DFT results

Measurements on MoPt (Pmma) find a = 4.475, b = 2.729, c = 4.914 Å (on the paper's own axes). rev-vdW-DF2 predicts that MoPt (Pmma) has an a of 4.483 Å, a unit cell dimension b of 2.738 Å and a c of 4.945 Å. Experimentally, CoS2 (Pa-3) has a saturation moment per atom of 0.28 μB (pyrite). MS2 gives CoS2 (Pa-3) a magnetic moment of 0.33 μ_B/atom. As measured, Be2SiO4 (R-3) has a = 12.45, c = 8.23 Å (phenakite). vdW-DF3-opt2 predicts that Be2SiO4 (R-3) has an a of 12.517 Å and a c of 8.280 Å. HSE06+D3 gives BaGa2Ge2O8 (P2_1/c) an E_f of -2.15 eV/atom. In experiments on MgY (Pm-3m), the bulk modulus is 42 GPa (Voigt average from measured stiffnesses). revPBE+D3 predicts that B2 MgY (Pm-3m) has a bulk elastic modulus of 42 GPa. r2SCANh gives honeycomb lithium iridate a V/N of 8.8 Å³/atom. In experiments on GeK4P4S12 (C2/c), the volume is 25.91 Å³/atom (293 K, diffraction). vdW-DF-cx gives GeK4P4S12 (C2/c) a V/N of 25.3 Å³/atom. In experiments on P12PrRu4 (Im-3), the bulk modulus is 207 GPa (give or take 12, at room temperature, by x-ray diffraction under pressure, on a powder). PET-OMat, Reuss's bound at 300 K, on a structure that the potential relaxed and DFT didn't gives skutterudite P12PrRu4 a bulk elastic modulus of 151 GPa.